Task: estimate the DD-RSH-CAM result for a Sb_Se center (site 1 of 2) in Ag2Ga2Se3Te in C2, #5 (1 in 12).
Answer: theoretical widest gap near the Fermi level 0.366 eV and theoretical gap between filled and empty levels 0.000 eV

Task: estimate the RS-DDH result for a Bi_Y center in A-type Y2O3 in P-3m1, #164 (1 in 12).
Answer: theoretical widest gap near the Fermi level 5.334 eV and theoretical gap between filled and empty levels 5.334 eV
Measurements on undoped Y2O3 (bixbyite, Ia-3) find a band gap of 5.5 eV.

Q: What does r2SCAN+D3(BJ) give for a Ru_Bi center (6-fold site) in BiO2 in P-1, #2 (1 in 12)?
A: The theoretical widest gap near the Fermi level is 0.858 eV and the theoretical gap between filled and empty levels is 0.858 eV.
When undoped BiO2 (monoclinic, C2/c) is measured, the optical gap is 2.0 eV (powder, UV-Vis diffuse reflectance).

Task: estimate the DFT (r2SCAN) result for a Pt_Au center in Cs5AuO2Se in P4/mmm, #123 (1 in 4) (remark: doubtful: the run may have ended in a false, metastable or unconverged electronic or spin state).
Answer: theoretical widest gap near the Fermi level 0.689 eV and theoretical gap between filled and empty levels 0.000 eV

Task: estimate the DFT (r2SCAN) result for a neutral V_Se center (next to 1 Al) in a sheet of InAlSe3 (45-atom cell).
Answer: theoretical widest gap near the Fermi level 1.782 eV and theoretical gap between filled and empty levels 1.782 eV

Task: estimate the DFT-LDA result for a Ge_C center in ZnCN2 in C2, #5 (1 in 8).
Answer: theoretical widest gap near the Fermi level 2.406 eV and theoretical gap between filled and empty levels 2.406 eV
When undoped ZnCN2 (I-42d) is measured, the band gap is 4.32 eV (indirect gap).

Q: What does hybrid DFT (HSE06) give for Na substituting for Ti in tetragonal SrTiO3 in I4/mcm (1 in 8)?
A: The theoretical widest gap near the Fermi level is 2.577 eV, the theoretical gap between filled and empty levels is 0.000 eV, the net spin moment of the cell is 3 μB and the largest spin moment on one atom is 0.368 μB.
In experiments on undoped SrTiO3 (perovskite, I4/mcm), the band gap is 3.22 eV (single crystal, 8 K, photoluminescence).

Q: What does DD-r2SCANH give for a Se_Br center (next to 2 Tl) in Cs2Tl3Br5 in C2/m, #12 (1 in 15) (remark: doubtful)?
A: The theoretical widest gap near the Fermi level is 2.538 eV.

Task: estimate the hybrid DFT (HSE06) result for a neutral V_F center (5-fold site) in Rb2CuF5 in P4/mmm, #123 (32-atom cell) (remark: doubtful).
Answer: theoretical widest gap near the Fermi level 2.022 eV

Q: What does hybrid DFT (HSE06) give for a Pd_Te center in TeO3 in R-3c, #167 (1 in 8)?
A: The theoretical widest gap near the Fermi level is 1.544 eV, the theoretical gap between filled and empty levels is 0.407 eV, the net spin moment of the cell is 2 μB and the largest spin moment on one atom is 0.340 μB.
Measurements on undoped TeO3 (VF3-type rhombohedral (phase I, beta-TeO3), R-3c) find a band gap of 3.25 eV (powder).

Q: What does hybrid DFT (HSE06) give for Cd5ZnS5Te in Cm, #8?
A: The theoretical widest gap near the Fermi level is 1.399 eV and the theoretical gap between filled and empty levels is 1.399 eV.

Q: What does hybrid DFT (HSE06) give for In3Ga2P2Sb3 in C2, #5?
A: The theoretical widest gap near the Fermi level is 0.821 eV and the theoretical gap between filled and empty levels is 0.821 eV.